Calculated properties

formula	space group	system	lab value	theory	remark	result
WAl	P4/mmm	on the lattice of TiAl	-	DFT (r2SCAN)	-	N(E) within ~0.2 eV of EF 0.726 states/eV per atom; average Fermi velocity 6.151 10⁵ m/s
Co2MnCrTa2	C2/m, No. 12	-	-	PBEsol+SOC	-	magnetic moment 0.07 Bohr magnetons per atom
ordered Y2As0.5Sb0.5Bi	P2/m, No. 10	-	-	PET-MAD-S 1.6 (machine-learned potential)	-	V/N 29.3 Å³ per atom
Ga2BeTe3Se	P1, No. 1	-	-	hybrid DFT (HSE06)	-	mass per unit volume 5.326 g/cm^3; mean distance to the closest neighbouring atom 2.405 Å; lattice parameter a 5.736 Å; cell length b 5.744 Å; lattice parameter c 7.021 Å; mean Ga–neighbor distance (4 nearest neighbors) 2.587 Å
CaMgPO4F	C2/c	-	-	revM11	-	theoretical lowest direct band-gap energy E_dir 13.54 eV
Mg2YNi2	I4/mmm	-	-	hybrid DFT (HSE06)	-	lowest zone-centre optic mode frequency (negative when imaginary) 92.47 cm^-1
Ag5Ba2SbSe5S	Cm, No. 8	-	-	DFT (r2SCAN)	-	electron effective mass m* 0.52 mₑ
ZnSc2SeS3	Cm	-	-	HISS	-	theoretical bandgap energy 3.59 eV
B5P4Sb	Imm2, No. 44	-	-	DFT (r2SCAN)	-	lowest zone-centre optic mode frequency (negative when imaginary) 149.7 cm^-1
Ga4In3P7	R3m, No. 160	-	-	PET-OMat-S+D3(BJ) (machine-learned potential)	-	heat of formation -0.28 eV/atom
ordered K0.5Na0.5PbBr3	R3, No. 146	-	-	DFT (r2SCAN)	-	lattice parameter a 7.791 Å; lattice parameter c 20.59 Å; mass per unit volume 4.399 g/cm^3; mean distance to the closest neighbouring atom 3.030 Å; shortest bond length from Pb to its first coordination sphere 3.013 Å; longest Pb–X distance (X = first-shell neighbor) 3.060 Å
magnesium aluminate spinel	Fd-3m, No. 227	ε_[110] = +1.6%, uniaxial	unstrained MgAl2O4 (Fd-3m): volume 9.45 Å³/atom (diffraction)	rigid-ion Morse (force field)	-	V/N 9.4 Å³ per atom
Ni4CoFeMn6	I4/mmm, No. 139	-	-	DFT (r2SCAN)	-	N(E) within ~0.4 eV of EF 0.436 states/eV per atom; near-EF spin polarization 47.84 %; maximum site-projected spin moment 3.792 μ_B; ΔE_mix vs. P4/mmm Mn3FeNi2 and P4/mmm Mn3CoNi2 10.73 meV per atom
ordered TaMo0.5W2.5	P-4m2, No. 115	-	-	PBEsol+DMFT	-	largest long-lived d-shell local moment in the paramagnetic state 0.070 μ_B; largest instantaneous d-shell moment m_inst 1.718 μ_B; quasiparticle mass enhancement 1.012
AlGa2PSb2	Cm	-	-	r2SCAN+SOC	-	N(E) within ~0.4 eV of EF 0.038 states/eV per atom
aluminum oxide (Al2O3)	Pnma, No. 62	-	Al2O3 (corundum, R-3c): highest zone-centre phonon 751 cm⁻¹ (ceramic, Raman backscattering)	DFT-PBEsol	without LO-TO splitting	maximum zone-center phonon frequency (no LO-TO splitting) 920 cm^-1
Sc2SbBi	P63/mmc, No. 194	ε_biax = +1.5% in the (0001) plane	-	DFT-PBEsol	-	lowest zone-centre optic mode frequency (negative when imaginary) 57.26 cm^-1
SrSiO3	P212121	-	SrSiO3 (C2/c): volume 14.87 Å³/atom (293 K, diffraction)	SevenNet-0+D3(BJ) (machine-learned potential)	-	V/N 14.3 Å³ per atom
AgPd2V	Fmmm, No. 69	-	-	DFT-PBEsol	-	magnetic moment 0.00 Bohr magnetons per atom
ordered Ba0.5Sr0.5Te	P4/mmm, No. 123	under 1 GPa	-	DFT (r2SCAN)	-	lowest zone-centre optic mode frequency (negative when imaginary) 44.49 cm^-1; directionally averaged lattice thermal conductivity κL at room temperature 7.001 W m-1 K-1; phonon thermal conductivity κph in the plane normal to c at room temperature 7.280 W m-1 K-1; κph ∥ c at room temperature 6.444 W m-1 K-1; mean κ_lat of the monoisotopic crystal at room temperature 7.181 W m-1 K-1
ordered Sr2.5Ca0.5GeO	I4/mmm, No. 139	-	-	MACE-MPA-0 (machine-learned potential)	-	V/N 25.0 Å³ per atom
Rh2LaGeP	I4mm, No. 107	-	-	hybrid DFT (HSE06)	-	V/N 17.3 Å³ per atom
In2ScN3	P-3m1, No. 164	-1.5% biaxial strain parallel to (0001), zero out-of-plane strain	-	DFT (r2SCAN)	-	mean distance to the closest neighbouring atom 2.272 Å; shortest bond length from Sc to its first coordination sphere 2.242 Å; longest Sc–X distance (X = first-shell neighbor) 2.242 Å
PtLa2Ba	R3m, No. 160	-	-	MACE-MPA-0 (machine-learned potential)	-	second-order elastic constant C44 7.55 GPa; VRH Poisson's ratio 0.304; longitudinal sound velocity vl (polycrystalline) 2.271 km/s; vt (polycrystal) 1.204 km/s; θD from elastic constants 115.9 K